DFT results

At the hybrid DFT (HSE06) level, cubic BaZrO3 shows a calculated band-gap energy of 4.70 eV. Experiment gives it a band gap of 5.3 eV (cubic perovskite).
According to hybrid DFT (HSE06), Ag2In2GeSe6 in Cc (structure from r2SCAN with the rVV10 vdW correction) has a calculated band-gap energy of 1.35 eV. As measured, it has an optical gap of 1.55 eV (single crystal, 300 K, at fixed absorption level 300 cm-1, optical transmission).
At the B3LYP level, NaInTe2 in I4/mcm (structure from r2SCAN with the rVV10 vdW correction) shows a calculated band-gap energy of 1.65 eV.
At the r2SCAN0 level, SrHfO3 in Pnma (r2SCAN-optimized structure) shows a calculated band-gap energy of 7.01 eV. As measured, SrHfO3 (Pnma) has a band gap of 6.1 eV (film, spectroscopic ellipsometry).
According to r2SCAN0, Zn2SiO4 in R-3 has a calculated band-gap energy of 5.98 eV. When it is measured, the band gap is 5.4 eV (willemite).
According to hybrid DFT (HSE06), Tl2O in R-3m has a calculated band-gap energy of 1.18 eV.
At the PBE+D3 level, skutterudite CeFe4P12 shows a calculated band-gap energy of 0.46 eV. As measured, it has a band gap of 0.15 eV (optical spectroscopy).
According to QSGW with the vertex, orthorhombic PdSe2 (r2SCAN-optimized structure) has a calculated band-gap energy of 0.96 eV. In experiments on it, the band gap is 0.49 eV (layered pentagonal, 300 K, photoconductor spectral response).